| compound | symmetry | system | theory | result | experimental value |
|---|---|---|---|---|---|
| LiIrIn2 | Fm-3m, No. 225 | - | rSCAN | mean atomic volume 17.0 Å³/atom | volume = 16.88 Å³/atom (diffraction) |
| LiMnSnO4 | Pmc21, No. 26 | ferromagnetic (001) planes stacked antiferromagnetically | HSE03 | net magnetization 0.00 Bohr magnetons per atom | - |
| CoTa2 | Fm-3m, No. 225 | - | EAM (force field) | mean atomic volume 16.9 Å³/atom | CoTa2 (I4/mcm): volume = 15.49 Å³/atom (diffraction) |
| TaMoS4 | P-6m2 | +1.2% biaxial strain in the (0001) plane | PBE+D3(BJ) | mean atomic volume 18.4 Å³/atom | - |
| CsAuO | Cmcm, No. 63 | - | GW (G₀W₀@PBE) | calculated lowest direct bandgap 2.351 eV | - |
| InAgCu2 | P-3m1, No. 164 | - | SCAN | mean atomic volume 15.9 Å³/atom | - |
| Cu2HgBr4 | I-42m | - | DFT (r2SCAN) | c13 15.70 GPa; c33 22.06 GPa; c44 6.74 GPa; ν_VRH 0.353; vL (polycrystal) 2.260 km/s; shear sound speed (polycrystalline) 1.077 km/s | - |
| CuHFCl | R3m, No. 160 | - | r2SCAN+D4 | mean atomic volume 16.9 Å³/atom | - |
| Li2Pt5Zn5 | Cmm2, No. 35 | -1.5% (001) biaxial strain | DFT (PBEsol) | maximum distance from Pt to its first-shell neighbors 3.088 Å; εzz (z normal to the (001) plane) 1.108 % | - |
| Nb2TaGeO8 | Pmm2, No. 25 | P = 8 GPa | DFT (PBEsol) | mean atomic volume 9.9 Å³/atom | - |
| SbMnO3 | I4mm | - | rev-vdW-DF2 | highest spin magnetic moment among all atomic sites 3.284 Bohr magnetons | - |
| ordered Sc0.5In0.5N | P4/mmm, No. 123 | uniaxial strain ∥ [001]: +0.75% | PET-OMat-S+D3(BJ) (machine-learned potential) | strain energy Es 0.457 meV/atom; uniaxial stress (tension positive) 1.661 GPa | - |
| Lu2Ge2O5 | P-3m1, No. 164 | P = 6 GPa | DFT (PBE) | calculated lowest direct bandgap 0.818 eV | - |
| BTO (BaTiO3) | P63/mmc, No. 194 | - | SevenNet-l3i5 (machine-learned potential) | E_form -3.07 eV/atom | BaTiO3 (P4mm): formation enthalpy = -1660 kJ/mol, or -3.441 eV/atom (298 K, Barin's thermochemical tables) |
| CsKTeCl6 | F-43m, No. 216 | uniaxial strain ∥ [110]: -2% | PET-MAD-S 1.6 (machine-learned potential) | mean atomic volume 30.6 Å³/atom | - |
| Fe7Ni | Im-3m | - | DFT (PBEsol) | electronic density of states near the Fermi level (within about 0.2 eV) 0.840 states/eV per atom; near-EF spin polarization -30.77 %; highest spin magnetic moment among all atomic sites 2.626 Bohr magnetons | - |